Calculated properties

1. trigonal Sc6C in P-31m: PET-OMAD-S (machine-learned potential) compression modulus 51 GPa
2. orthorhombic Sc2S2Te in Immm, +3% (001) biaxial strain, out-of-plane dimension fixed: PBEsol directionally averaged hole effective mass (harmonic mean) 0.278 m₀, total energy per atom referenced to zero strain 18.99 meV per atom, mean in-plane stress σ_∥ (positive = tensile) 4.142 GPa
3. MgC2 in P42/mnm, +1.5% biaxial strain in the (110) plane, other dimensions held: HSE06 m_e* 0.42 m₀
4. monoclinic C7H3F2N in P21/m: rVV10 mean atomic volume 11 Å3/atom [observed: volume = 11.80 Å³/atom (172 K, diffraction)]
5. tetragonal Ti5Al3 in I4/mcm: PBEsol (remark: doubtful: the average over energy may be far from the value at the Fermi level itself, and can even change the other way) DOS within ~0.4 eV of E_F 1.135 states/eV per atom
6. BeHg3S4 in I-42m: r2SCAN lattice constant a 5.669 Å, c lattice constant 11.20 Å, crystal density 6.816 g/cm³, average nearest-neighbor distance 2.293 Å
7. tetragonal Ir2CoAl3 in P4/mmm: PBEsol magnetization M 0.0 μB per atom
8. monoclinic V2Au in C2/m, (100)-plane biaxial strain: -0.5%: r2SCAN longest V bond length in the first coordination shell 3.196 Å, strain perpendicular to the (100) plane 0.580 %
9. TlFeH6 in R-3: r2SCAN (remark: not the ground state) heat of formation 0.5 eV atom⁻¹
10. orthorhombic VPdAu in Pmmm, uniaxial strain ε = +2% along [001]: SCAN DOS within ~0.2 eV of E_F 0.700 states/eV per atom
11. Rb2GeSe2O8 in R-3m: DSH calculated lowest direct band-gap energy E_dir 6.574 eV
12. monoclinic ordered Mg0.5Zn0.5O in C2/m, pressure: 8 GPa: r2SCAN directionally averaged hole effective mass (harmonic mean) 1.054 m₀